DFT results

compound	space group	system	measured	method	remark	result
MoWO6	P4/mmm	+1.5% biaxial strain in the (001) plane	-	PBE	-	volume 14.4 Å³/atom
rhombohedral NbWAl₁₀ intermetallic	R3̄, No. 148	-	-	TPSS	doubtful: it includes the strain energy of another functional's geometry	energy of formation -0.21 eV/atom
monoclinic Ge₇Si₅	Cm, No. 8	-	-	PBEsol	-	hole mass (harmonic mean over directions) 0.127 m_e
SbGaP2	P3m1	-	-	r2SCAN+rVV10	-	computed band gap 0.00 eV
W3Mo5N8	C2/m	-1% uniaxial strain along [001]	-	PBEsol	-	density of states within about 0.4 eV of the Fermi level 0.446 states/eV per atom; energy relative to the unstrained cell 1.512 meV/atom; uniaxial stress, positive in tension -5.181 GPa
hexagonal iron monophosphide (FeP)	P6₃/mmc, No. 194	-	-	LDA	-	density of states within about 0.2 eV of the Fermi level 0.847 states/eV per atom; mean Fermi velocity 3.197 10⁵ m/s
hexagonal ordered GaTe₀.₅Se₀.₅	P6̄m2, No. 187	at 3 GPa	GaTe0.5Se0.5 (alloy, monoclinic, C2/m): band gap 1.8 eV (nanostructure, photoluminescence)	LDA	doubtful: the gap is so narrow that the bands may be crossed or inverted	computed band gap 0.12 eV
tetragonal ordered PbHf₀.₅Zr₀.₅O₃	P4/mmm, No. 123	-	-	PBE	-	computed band gap 2.28 eV
hexagonal Ir₅Ni intermetallic	P6̄m2, No. 187	-	-	PET-OMat-S (machine-learned potential)	-	bulk modulus 311 GPa
tetragonal Nb₂MoRu₉ intermetallic	P4/mmm, No. 123	at 2 GPa	-	PBE	-	volume 14.5 Å³/atom
monoclinic V₃WO₈ (vanadium tungsten oxide)	P2/m, No. 10	-	-	PBE	doubtful: it includes the strain energy of another functional's geometry	energy of formation -2.29 eV/atom
orthorhombic ordered Sn₀.₂₅Ge₀.₅Si₀.₂₅O₂	Imm2, No. 44	-	-	PW91	-	mean electron mass 0.25 m_e
GdS	Fm-3m	-	-	MACE-MPA-0 (machine-learned potential)	not the ground state	shear modulus (Hill average) 46.19 GPa; Young's modulus (Hill average) 115.8 GPa; elastic constant C11 190.5 GPa; elastic constant C12 22.23 GPa; elastic constant C44 30.19 GPa; Poisson's ratio (Hill average) 0.254
tetragonal SrPbTi₂O₆ (strontium lead titanium oxide)	P4/mmm, No. 123	-	-	PET-MAD-S 1.6 (machine-learned potential)	-	volume 12.0 Å³/atom
monoclinic ordered Ga₁.₅Al₀.₅O₃	Cm, No. 8	+2% uniaxial strain along [001]	-	LDA	-	energy relative to the unstrained cell 2.889 meV/atom; uniaxial stress, positive in tension 4.634 GPa
monoclinic InAsAlN₃	P2₁, No. 4	-	-	PBEsol	-	volume 13.0 Å³/atom
cubic iron (Fe)	Im3̄m, No. 229	-0.8% biaxial strain in the (001) plane	unstrained Fe (Im-3m): saturation moment per atom 2.22 μB (from saturation magnetisation)	r2SCAN	-	net moment 2.36 μB/atom
tetragonal Fe₂Co₃Pt₃ intermetallic	P4̄m2, No. 115	+2.4% uniaxial strain along [001], other dimensions held	-	PBEsol	-	density of states within about 0.2 eV of the Fermi level 0.861 states/eV per atom; spin polarisation near the Fermi level -58.82 %; largest spin moment on one atom 3.050 μB
hexagonal GaAl₂B₃N₆	P6̄m2, No. 187	-	-	HSE06	-	computed smallest direct gap 2.967 eV
tetragonal Ba₂SnTiO₆ (barium tin titanium oxide)	P4/mmm, No. 123	+1.5% biaxial strain in the (110) plane	-	PBEsol	-	computed smallest direct gap 2.694 eV
HFeS2	Cmcm	at 9 GPa	-	SCAN	doubtful	density of states within about 0.2 eV of the Fermi level 0.597 states/eV per atom
pyrochlore lutetium titanate	-	-	-	SevenNet-0 (machine-learned potential)	-	volume 11.5 Å³/atom
monoclinic ordered Mg₀.₇₅Zn₀.₂₅O	C2/m, No. 12	-	-	vdW-DF-C09	-	computed band gap 3.21 eV
FeCoPd2	Cmmm	-	-	PET-OMat-S (machine-learned potential)	-	shear modulus (Hill average) 75.44 GPa; Young's modulus (Hill average) 189.8 GPa; Poisson's ratio (Hill average) 0.258; longitudinal speed of sound in a polycrystal 4.801 km/s; transverse speed of sound in a polycrystal 2.742 km/s; elastic Debye temperature 380.5 K
Ag3AsO3	R3c	-1% biaxial strain in the (0001) plane	-	PBEsol	-	mean electron mass 1.10 m_e
orthorhombic TiTaW₂Co₁₂ intermetallic	Amm2, No. 38	+1.5% biaxial strain in the (001) plane	-	EAM (force field)	-	energy relative to the unstrained cell 5.377 meV/atom; mean in-plane stress, positive in tension 4.581 GPa
trigonal Li₄CSe₆O	P31m, No. 157	on the lattice of Li4CS6O	-	PBE	doubtful	density of states within about 0.4 eV of the Fermi level 0.287 states/eV per atom
trigonal ordered MoS₁.₂₅Se₀.₇₅	P3m1, No. 156	-	-	PBE+D3(BJ)	-	computed band gap 0.50 eV
orthorhombic Sn₂CGe	Pmn2₁, No. 31	-	-	LDA	-	computed band gap 0.00 eV
tetragonal Rb₂Sn₂H₅Br	P4/mmm, No. 123	at 4 GPa	-	PBE	doubtful	density of states within about 0.2 eV of the Fermi level 0.075 states/eV per atom
tetragonal ordered Ba₀.₅Sr₀.₅Hf₀.₅Zr₀.₅O₃	P4/nmm, No. 129	-	-	LDA	-	computed band gap 3.27 eV
γ-cobalt orthosilicate	-	-	Co2SiO4 (olivine, Pnma): ordered moment 3.86 μB (single crystal, for Co, 2.5 K, Co1 site (0,0,0), total moment, single-crystal neutron diffraction)	LDA	-	spin polarisation near the Fermi level -99.76 %; largest spin moment on one atom 2.598 μB